| formula | symmetry | case | functional | remark | result | measured |
|---|---|---|---|---|---|---|
| MnBi2Se4 | P-1 | Pb substituting for Bi (7-fold site), 1 in 8 | LDA | not the ground state | calculated widest DOS gap near the Fermi level EF 0.360 eV; calculated HOMO-LUMO energy gap ΔEHL 0.000 eV | - |
| zinc-blende GaN | - | (110) facet, 6.4 Å slab | PBE | - | calculated band gap 1.53 eV | bulk GaN (cubic, F-43m): band gap 3.23 eV (300 K) |
| ZnGeN2 | P21/c | (010) surface, 9.6 Å film | PBEsol | - | VBM depth below vacuum 5.87 eV | - |
| ordered GeS0.5Se0.5 | P2_1/m | 2D sheet, 2-layer | HSE06@PBE | - | VBM depth below vacuum 4.86 eV | GeS0.5Se0.5 (alloy, Pnma): ionisation energy 5.6 eV (XPS) |
| sodium iron oxide NaFeO2 | C2/m | lead-on-sodium substitution (Pb_Na), substitution level 1/8 | PBE | doubtful | net spin magnetization integrated over the cell 0.402 Bohr magnetons; maximum local spin moment 3.802 Bohr magnetons | - |
| Eu-Mg-Bi compound EuMg2Bi2 | P-3m1 | - | PBEsol | - | volume 30.1 A^3/atom | volume 30.90 Å³/atom (173 K, diffraction) |
| FeCl2 | P42/mnm | - | PBE | not the ground state | volume 21.1 A^3/atom | FeCl2 (R-3m): volume 21.91 Å³/atom (diffraction) |
| Hg2GeO4 | Fddd | - | PBE+D3(BJ) | doubtful | hole conductivity effective mass (directional harmonic mean) 1.937 m₀ | - |
| CdHg3S2Te2 | Cmm2 | - | Stillinger-Weber (force field) | - | incompressibility 50 GPa | - |
| sodium zinc germanide Na6ZnGe2 | C2/m | - | r2SCAN | - | shortest interatomic distance d_min 2.386 angstrom | - |
| hafnium oxide HfO2 | Pca2_1 | (100) facet, 7.9 Å slab | rev-vdW-DF2 | - | VBM depth below vacuum 7.31 eV | - |
| yttrium scandium nitride Y2Sc3N5 | I4/mmm | - | MACE-MPA-0 (machine-learned potential) | - | volume 13.0 A^3/atom | - |
| orthorhombic perovskite LaScO3 | - | (001) facet, 5.6 Å slab | PBEsol | - | average nearest-neighbor distance 2.087 angstrom; height difference between the highest and lowest nuclei in the film 4.561 angstrom; shortest interatomic distance d_min 1.975 angstrom | - |
| B3BiAsSb | P3m1 | (11-20) facet, 7.3 Å slab | PBE | doubtful: it includes the strain energy of another functional's geometry | γ_surf 0.89 J m⁻² | - |
| alpha-GeSe | Pnma | 2D sheet, 1-layer slab | HSE06@PBE | - | calculated band gap 1.59 eV | GeSe (Pnma): band gap 1.26 eV (nanostructure, 4 layers, diffuse reflectance) |
| Ag | Fm-3m | - | PBE | - | a-axis lattice constant 4.149 angstrom | a = 4.086 Å (fcc, 298 K) |
| TiSTe | - | phosphorus-on-sulfur substitution (P_S) in a sheet, in-plane εxx = εyy = +3%, 1/12 substitution | PBEsol | doubtful | work function φ 5.23 eV | - |
| bcc Tl | - | (111) facet, 5.7 Å slab | PBEsol | - | work function φ 3.76 eV | Tl (β, Im-3m): work function 3.78 eV (polycrystal, 533 K, photoemission) |
| TiSiC2 | R3m | (11-20) facet, 8.0 Å slab | PBE | - | EA 3.56 eV | - |
| WSeTe | P63mc | sheet, 2 layers | PBE+D3(BJ) | - | average nearest-neighbor distance 2.605 angstrom; vertical height h between the lowest and highest atoms 10.15 angstrom; avg. interlayer spacing 6.640 angstrom | - |
| GeSi3 | P3m1 | - | PBE | - | a-axis lattice constant 3.903 angstrom; cell parameter along the c axis 19.36 angstrom | - |
| aluminum gallium niobium nitride AlGa2Nb3N8 | Pm | - | PBE | - | density 4.672 g/cc; average nearest-neighbor distance 1.927 angstrom; a-axis lattice constant 8.127 angstrom; lattice constant b 3.326 angstrom; cell parameter along the c axis 8.257 angstrom; conventional unit cell angle β 117.5 degrees | - |
| SnSiO4 | Cmmm | Cl substituting for O (4-fold site), 1 in 16 | PBEsol | - | a-axis lattice constant 6.146 angstrom; lattice constant b 6.791 angstrom; cell parameter along the c axis 3.150 angstrom; average nearest-neighbor distance at the 4-coordinate dopant site 2.520 angstrom; volumetric strain based on volume per atom 10.05 % | - |
| AlInTeSe | - | 2D sheet | LDA | doubtful | EA 4.26 eV | - |
| C | R-3 | (10-11) facet, d_slab = 10.3 Å, hydrogen termination | HSE06@PBE | - | calculated band gap 3.80 eV | bulk C (diamond, Fd-3m): band gap 5.5 eV (298 K) |
| 4Ha-NbSe2 | - | 2D sheet, 5-layer | PBEsol | - | work function φ 5.65 eV | NbSe2 (P63/mmc): work function 5.9 eV |
| Ga2AlN2P | Cm | mercury-on-gallium substitution (Hg_Ga) (site 2 of 4), Hg doping level: 25% | PBEsol | - | calculated HOMO-LUMO energy gap ΔEHL 0.000 eV | - |
| H4PF | P6_3mc | selenium-on-fluorine substitution (Se_F), substitution level 1/6 | PBEsol0 | - | calculated widest DOS gap near the Fermi level EF 4.553 eV; calculated HOMO-LUMO energy gap ΔEHL 0.000 eV; net spin magnetization integrated over the cell 1 Bohr magnetons; maximum local spin moment 0.552 Bohr magnetons | - |
| GaAlSbBi | R3m | (11-20) surface, 6.7 Å film | PBE | - | work function φ 4.50 eV | - |
| CaAg | Cmcm | (001) surface, 13.7 Å film | LDA | - | work function φ 3.24 eV | - |
| FeB-type YNi | - | (001) facet, 11.0 Å slab | PBE | - | average nearest-neighbor distance 2.630 angstrom; height difference between the highest and lowest nuclei in the film 9.649 angstrom; shortest interatomic distance d_min 2.463 angstrom | - |
| K2CdSiSe4 | I-4 | (100) facet, 7.5 Å slab | PBE | - | EA 3.62 eV | - |